HSE12 run on ZrPt3Se6Te2 [P3m1] finished: theoretical band gap = 0.00 eV
r2SCAN run on SrCaPd2CuGe3 [P1, triclinic], +1% uniaxial strain along [001] finished: volume = 20.2 Å³/atom
HSE06 run on cubic CaTiO3 [Pm-3m] finished: theoretical smallest direct gap = 3.905 eV, median energy of the optical transitions = 7.851 eV; vs experimental value: CaTiO3 (orthorhombic perovskite, Pnma): smallest direct gap 3.5 eV (Gamma-Gamma, approximate)
PET-MAD-S 1.6 (machine-learned potential) run on CuNCO [Cm, monoclinic], +2.4% uniaxial strain along [010] finished: volume = 13.4 Å³/atom
PBEsol run on InGa3Al2As2Sb4 [P1, triclinic], +2% uniaxial strain along [010], other dimensions held finished: energy relative to the unstrained cell = 3.294 meV/atom, uniaxial stress, positive in tension = 1.955 GPa
DD-r²SCANH run on CsCl-type CsBr finished: theoretical smallest direct gap = 7.129 eV; vs experimental value: band gap 7.18 eV
HSE06 run on Zr3CuAs [Cmcm] (remark: doubtful: it relaxed to a cell whose proportions differ from the given one's by over 8%) finished: energy of formation = -0.50 eV/atom
PBEsol run on SrNiRuGe2 [I-4m2, tetragonal], -0.8% biaxial strain in the (100) plane finished: density of states within about 0.2 eV of the Fermi level = 0.389 states/eV per atom, energy relative to the unstrained cell = 1.197 meV/atom, mean in-plane stress, positive in tension = -1.238 GPa
PBEsol run on CrPt5 [Pm, monoclinic] finished: density of states within about 0.4 eV of the Fermi level = 1.263 states/eV per atom, largest spin moment on one atom = 2.455 μB
RPA@PBEsol run on Co2Al3 [P-3m1, trigonal] (remark: doubtful: it includes the strain energy of another functional's geometry) finished: energy of formation = -0.35 eV/atom
HSE06+D3 run on face-centered cubic Rn, started as fcc finished: theoretical band gap = 6.07 eV
PET-MAD-S 1.6+D3(BJ) (machine-learned potential) run on C8H10N2O6 [P1, triclinic], +2.4% uniaxial strain along [100] finished: volume = 9.1 Å³/atom; vs experimental value: unstrained C8H10N2O6 (P1): volume 9.63 Å³/atom (293 K, diffraction)